First-principles data

Q: What does r2SCAN give for GaAlSe2 (I4/mcm)?
A: The formation energy is -0.7 eV atom⁻¹.

Q: What does PET-OMat-S (machine-learned potential) give for IrCo4Al5 (P4/mmm)?
A: The formation energy is -0.7 eV atom⁻¹.

Task: estimate the HSE06 result for CuAu2AgIn2 (R3m) (remark: doubtful: it includes the strain energy of another functional's geometry).
Answer: formation energy 0.0 eV atom⁻¹

Task: estimate the PBEsol result for Zr2TiCrN4 (Imma).
Answer: formation energy -1.5 eV atom⁻¹

Task: estimate the HSE06 result for Ag5Al2 (P-1) (remark: doubtful: it includes the strain energy of another functional's geometry).
Answer: formation energy 0.0 eV atom⁻¹

Task: estimate the HSE06 result for Ta5Nb3 (Im-3m).
Answer: formation energy 0.0 eV atom⁻¹

Task: estimate the LDA result for Ca4Bi2O (I4/mmm) (remark: doubtful: it includes the strain energy of another functional's geometry).
Answer: formation energy -1.7 eV atom⁻¹

Task: estimate the MACE-MPA-0 (machine-learned potential) result for ordered RuGe0.4Si0.6 (P2/m).
Answer: formation energy -0.5 eV atom⁻¹

Task: estimate the RPA@r²SCAN result for LaSb (F-43m).
Answer: formation energy -0.7 eV atom⁻¹
When LaSb (Fm-3m) is measured, the formation enthalpy is -261.1 kJ/mol (300 K, direct-reaction isoperibol calorimetry).

Q: What does MACE-MPA-0+D3(BJ) (machine-learned potential) give for ordered Mg0.25Hg0.25Zn0.5Te (R3m)?
A: The formation energy is -0.4 eV atom⁻¹.

Task: estimate the vdW-DF-cx result for ZrPtS3Se (Pm).
Answer: formation energy -1.1 eV atom⁻¹

Q: What does r2SCAN give for Pd3Pb4 (C2/m)?
A: The formation energy is -0.3 eV atom⁻¹.

Q: What does SevenNet-l3i5 (machine-learned potential) give for YLu2Cu3 (P4/mmm)?
A: The formation energy is -0.3 eV atom⁻¹.

Task: estimate the HSE06 result for Ta2MoSi2C5 (P3m1) (P3m1 configuration, 36% heteroatomic pairs) (remark: doubtful: it includes the strain energy of another functional's geometry).
Answer: formation energy 0.1 eV atom⁻¹

Task: estimate the PBEsol+D3(BJ) result for BaMg2AgSi (I4mm) (remark: doubtful: it includes the strain energy of another functional's geometry).
Answer: formation energy -0.3 eV atom⁻¹

Task: estimate the HSE06 result for Sr2FePbO6 (I4/m) (remark: not the ground state; doubtful: it includes the strain energy of another functional's geometry).
Answer: formation energy -1.8 eV atom⁻¹

Q: What does HSE06 give for Sn2S3 (R-3m) (remark: doubtful: it includes the strain energy of another functional's geometry)?
A: The formation energy is -0.3 eV atom⁻¹.
Experiment gives Sn2S3 (Pnma) a formation enthalpy of -254.5 kJ/mol (powder, 298 K, Knudsen effusion mass loss).

Task: estimate the LDA result for ordered In0.75Ga0.25SbSeTe2 (Pm) (remark: doubtful: it includes the strain energy of another functional's geometry).
Answer: formation energy -0.2 eV atom⁻¹

Q: What does r2SCAN give for Mg2ZrSiO6 (R3)?
A: The formation energy is -3.2 eV atom⁻¹.

Q: What does PET-MAD-S 1.6 (machine-learned potential) give for Ga5N2PSb2 (R3m)?
A: The formation energy is 0.0 eV atom⁻¹.

Q: What does rev-vdW-DF2 give for V3Se2Te4 (P3m1) (magnetic ordering: ferromagnetic)?
A: The formation energy is -0.4 eV atom⁻¹.

Q: What does PET-OMAD-S (machine-learned potential) give for V2GaC MAX phase?
A: The formation energy is -0.6 eV atom⁻¹.

Task: estimate the PET-MAD-S 1.6 (machine-learned potential) result for rock-salt WC.
Answer: formation energy 0.3 eV atom⁻¹
In the lab, WC (P-6m2) shows a formation enthalpy of -37.7 kJ/mol (298 K).

Q: What does PBEsol give for YB2C (Pmma)?
A: The formation energy is -0.5 eV atom⁻¹.